Calculated properties

Task: estimate the DFT (r2SCAN) result for Cs7Fe4As4Br5 (P4/mmm, no. 123).
Answer: magnetization M 0.0 μ_B/atom

Experiment gives Sb2S3 (Pnma) a smallest direct gap of 1.72 eV (single crystal, direct, optical absorption). Experiment gives Sb2S3 (orthorhombic, Pnma) a density of 4.64 g/cm³.
Q: What does HSE06+D3 give for antimony sulfide (Sb2S3) (Cm, no. 8)?
A: The computed Eg^dir is 0.75 eV, the theoretical density is 4.43 g/cc and the signed distance to the hull of all other phases (positive above) is 103 meV/atom.

Q: What does r2SCAN+U give for KNiSnO4 (C2)?
A: The theoretical density is 4.61 g/cc and the signed distance to the hull of all other phases (positive above) is 24 meV/atom.

Q: What does r2SCANh give for strontium tantalum oxynitride (SrTaO2N) (Pmc2_1, no. 26)?
A: The ΔEf is -2.7 eV/atom.

Task: estimate the DFT (r2SCAN) result for NaSH (P21/m).
Answer: magnetization M 0.0 μ_B/atom

Task: estimate the DFT (r2SCAN) result for LiTiVF6 (C2/c, no. 15).
Answer: lowest energy among non-FM spin configurations, referenced to FM -0.7 meV per magnetic atom

Task: estimate the hybrid DFT (HSE06) result for Ba2TiNbS6 (P-6m2, no. 187).
Answer: computed electronic band gap 0.0 eV

Task: estimate the DFT (r2SCAN) result for RhIr3B4 (P6_3/mmc, no. 194).
Answer: ΔEf -0.3 eV/atom

Task: estimate the r2SCAN+U result for Tl2MnO3 (C2/c, no. 15).
Answer: theoretical density 8.55 g/cc

Task: estimate the r2SCAN+U result for Fe4SiO5(PO4)F (Pmn2_1, no. 31).
Answer: theoretical density 4.04 g/cc and signed distance to the hull of all other phases (positive above) 42 meV/atom

Q: What does r2SCAN+rVV10 give for Rb2CuSbCl6 (Fm-3m)?
A: The magnetization M is 0.0 μ_B/atom.

Q: What does r2SCAN+rVV10 with independent particles and HSE06's gap, at long wavelengths give for CaGe2Cl4 (P-3m1, no. 164) (gap: HSE06, wavelength: 589, thickness: 500)?
A: The long-wavelength refractive index (IPA) is 2.27 and the long-wavelength birefringence in the independent-particle approximation is 0.482.

In the lab, Sr2ZnN2 (I4/mmm) shows a volume of 19.24 Å³/atom (diffraction).
Q: What does DFT (r2SCAN) give for Sr2ZnN2 (I4/mmm, no. 139)?
A: The volume per atom is 19 Å^3/atom.

Task: estimate the r2SCAN+rVV10 result for BeNi2O5 (P3m1, no. 156).
Answer: theoretical density 4.70 g/cc and atomization energy per atom 4.91 eV/atom

Q: What does DFT-PBE give for LiHSe (R-3)?
A: The computed Eg^dir is 3.25 eV.

Task: estimate the DFT (r2SCAN) result for BeTaN2 (P6_3mc, no. 186).
Answer: shear elastic modulus 138 GPa and Young modulus 352 GPa

When SiO2 (P3221) is measured, the volume is 12.56 Å³/atom (298 K, diffraction).
Task: estimate the DFT-PBE result for silica sodalite (SiO2) (Im-3m).
Answer: volume per atom 20 Å^3/atom

As measured, AlPO4 (phase not stated) has a density of 2.56 g/cm³ (296 K).
Task: estimate the r2SCAN0 result for CrVO4-type aluminium phosphate.
Answer: computed Eg^dir 8.91 eV, theoretical density 3.56 g/cc and signed distance to the hull of all other phases (positive above) 59 meV/atom

Task: estimate the DFT (r2SCAN) result for TiVN2 (R-3m) (no spin).
Answer: volume per atom 9 Å^3/atom

Task: estimate the r2SCAN+rVV10 result for Rb2NiI4 (P4/mmm, no. 123).
Answer: theoretical density 4.03 g/cc, signed distance to the hull of all other phases (positive above) 135 meV/atom and atomization energy per atom 2.76 eV/atom

Task: estimate the DFT (r2SCAN) result for full-Heusler Co2TaSi.
Answer: ΔEf -0.4 eV/atom

Task: estimate the DFT (r2SCAN) result for Li2Tl (P6/mmm, no. 191).
Answer: volume per atom 19 Å^3/atom

Measurements on TiTe2 (P-3m1) find a density of 6.34 g/cm³ (hexagonal) and a cohesive energy of 3.84 eV per atom (heats of formation).
Task: estimate the DFT (r2SCAN) result for 1T-titanium ditelluride.
Answer: theoretical density 5.82 g/cc, signed distance to the hull of all other phases (positive above) -36 meV/atom, atomization energy per atom 3.90 eV/atom and electronic density of states at the Fermi level N(EF) 0.39 per eV per atom

Q: What does isotropic Eliashberg theory in PBEsol give for LiBaSrPt3 (R3m, no. 160)?
A: The isotropic Eliashberg Tc is 0.3 K.

Task: estimate the DFT (r2SCAN) result for Li2Cu3SiP (Cmcm, no. 63).
Answer: ΔEf -0.2 eV/atom

Task: estimate the DFT-PBE result for YCoIrB2 (F222, no. 22).
Answer: theoretical density 8.93 g/cc, atomization energy per atom 6.43 eV/atom and electronic density of states at the Fermi level N(EF) 0.47 per eV per atom

Task: estimate the DFT (r2SCAN) result for Th3Co2Ge7 (Cmmm, no. 65).
Answer: theoretical density 9.50 g/cc, signed distance to the hull of all other phases (positive above) 1 meV/atom, atomization energy per atom 5.13 eV/atom and electronic density of states at the Fermi level N(EF) 0.30 per eV per atom

Q: What does hybrid DFT (HSE06) give for YZr3N5 (Cm, no. 8)?
A: The computed Eg^dir is 3.24 eV.

Q: What does DFT-PBE give for AuAlSe2 (I-42d, no. 122)?
A: The theoretical density is 6.36 g/cc, the signed distance to the hull of all other phases (positive above) is 92 meV/atom, the atomization energy per atom is 3.41 eV/atom and the electronic density of states at the Fermi level N(EF) is 0.00 per eV per atom.

Q: What does r2SCAN+U give for Li5Mn3O8 (P2/m) (remark: the magnetic order is undecided)?
A: The maximum local moment m_max is 3.32 Bohr magnetons, the volume magnetization μ0M is 0.86 T and the lowest energy among non-FM spin configurations, referenced to FM is 0.0 meV per magnetic atom.

Task: estimate the r2SCAN+rVV10 result for LiTlZn2Te4 (I-42m, no. 121).
Answer: volume per atom 31 Å^3/atom

Q: What does r2SCAN+rVV10 give for Rb2KCuCl6 (P2_1/c, no. 14)?
A: The maximum local moment m_max is 0.85 Bohr magnetons, the volume magnetization μ0M is 0.00 T and the lowest energy among non-FM spin configurations, referenced to FM is -3 meV per magnetic atom.